Simulation summary

[HSE06 hybrid DFT] orthorhombic Ti₂CaSrO₆ (Imm2): formation energy = -3.27 eV/atom
[HSE06 hybrid DFT] hexagonal TiNbGe (P6̄2m) (remark: doubtful: it includes the strain energy of another functional's geometry): formation energy = -0.67 eV/atom
[DFT (PBEsol)] tetragonal ordered Hf₀.₅Ti₁.₅Ge (I4mm): formation energy = -0.68 eV/atom
[rVV10] rhombohedral CeOHI (R3̄m): formation energy = -2.04 eV/atom
[r2SCAN+rVV10] monoclinic IrRb₄O₄ (C2/m): formation energy = -1.38 eV/atom
[r2SCAN meta-GGA] rhombohedral MoMgBr₆ (R3̄): formation energy = -1.13 eV/atom
[WC] rhombohedral Zn₂Cd₃Se₂Te₃ (R3m) (remark: doubtful: it includes the strain energy of another functional's geometry): formation energy = -0.44 eV/atom
[DFT (PBEsol)] orthorhombic CuRu₄Ta₃ (Pmmm): formation energy = -0.28 eV/atom
[PET-OMAD-S (machine-learned potential)] α-RbN3 (I4/mcm): formation energy = -0.25 eV/atom [experiment: formation enthalpy -0.2929 kJ/mol, or -0.0007589 eV/atom (thermochemical measurement)]
[HSE06 hybrid DFT] LaCuSi (I-4m2) (remark: doubtful: it includes the strain energy of another functional's geometry): formation energy = -0.61 eV/atom
[DFT-LDA] orthorhombic ZnBa₂ (Amm2) (remark: doubtful: it includes the strain energy of another functional's geometry): formation energy = 0.01 eV/atom
[rVV10] orthorhombic NaSbS₃ (Cmc2₁): formation energy = -0.46 eV/atom
[r2SCAN+D3(BJ)] Sc2B2O4SeS (Cm) (remark: doubtful: it includes the strain energy of another functional's geometry): formation energy = -2.58 eV/atom
[MACE-MPA-0 (machine-learned potential)] rhombohedral CrV₃Hf₂ (R3̄m) (remark: doubtful: it relaxed to a cell whose proportions differ from the given one's by over 8%): formation energy = -0.03 eV/atom
[r2SCAN+SOC] orthorhombic ordered W₀.₅Mo₀.₅C (Pmm2): formation energy = -0.21 eV/atom
[DFT (PBEsol)] orthorhombic Ag₂Ni₃La (Cmmm): formation energy = -0.16 eV/atom
[HSE06 hybrid DFT] KRbS (P63/mmc): formation energy = -0.98 eV/atom
[SCAN+rVV10] pyrochlore Hf₂La₂O₇: formation energy = -4.01 eV/atom
[HSE06 hybrid DFT] rhombohedral La₃C (R3̄m) (remark: doubtful: it includes the strain energy of another functional's geometry): formation energy = -0.02 eV/atom
[DFT-LDA] In2AlGaP2Sb2 (Pm): formation energy = -0.19 eV/atom
[DFT (PBEsol)] orthorhombic RhMnFe₂La₂Si₄ (C222): formation energy = -0.74 eV/atom
[PET-MAD-S 1.6+D3(BJ) (machine-learned potential)] SrSnF6 (R-3m): formation energy = -3.36 eV/atom
[r2SCAN meta-GGA] Fr2TiCl6 (Fm-3m): formation energy = -2.13 eV/atom
[DFT-LDA] tetragonal Ca₂Na₂AsP (P4̄m2) (remark: doubtful: it includes the strain energy of another functional's geometry): formation energy = -0.87 eV/atom